Task: estimate the r²SCAN+rVV10 result for vanadium dioxyfluoride (VO2F) (#9).
Answer: bulk elastic modulus 41 GPa

Task: estimate the r²SCAN+rVV10 result for PtK2O2 (#139).
Answer: bulk elastic modulus 35 GPa

Task: estimate the r2SCAN result for CaYAlTiO6 (Pc).
Answer: bulk elastic modulus 203 GPa

Q: What does r2SCAN give for SnIrMg (#70)?
A: The bulk elastic modulus is 117 GPa.

Q: What does r2SCAN give for Ni3Sc5 (#130)?
A: The bulk elastic modulus is 85 GPa.

Q: What does r²SCAN+rVV10 give for ordered ThTe0.5Se0.5 (#166)?
A: The bulk elastic modulus is 92 GPa.

Q: What does PBEsol give for ThLa6CaC10 (#10)?
A: The bulk elastic modulus is 83 GPa.

Q: What does r2SCAN give for WCu2La4O8Se2 (#68)?
A: The bulk elastic modulus is 91 GPa.

Q: What does r²SCAN+rVV10 give for GeAs2O7 (P21)?
A: The bulk elastic modulus is 74 GPa.

Experiment gives Mg3(PO4)2 (P21/c) a bulk modulus of 81.6 GPa (chopinite (Mg-sarcopside), Mg3(PO4)2-II, powder, 300 K, synchrotron energy-dispersive XRD).
Q: What does r2SCAN give for chopinite trimagnesium phosphate?
A: The bulk elastic modulus is 93 GPa.

Task: estimate the r²SCAN+U result for MoLi4O5 (#2).
Answer: bulk elastic modulus 88 GPa

Task: estimate the r2SCAN result for W7V2N10 (#25).
Answer: bulk elastic modulus 327 GPa

Task: estimate the r2SCAN result for Sn2Ru6Mn3Sb (#164).
Answer: bulk elastic modulus 207 GPa

Q: What does r²SCAN+rVV10 give for MgSnSb2 (I-42d)?
A: The bulk elastic modulus is 42 GPa.

Task: estimate the PBEsol result for NbTaBC (#63).
Answer: bulk elastic modulus 291 GPa

Task: estimate the r2SCAN result for Al8Au3 (#65).
Answer: bulk elastic modulus 107 GPa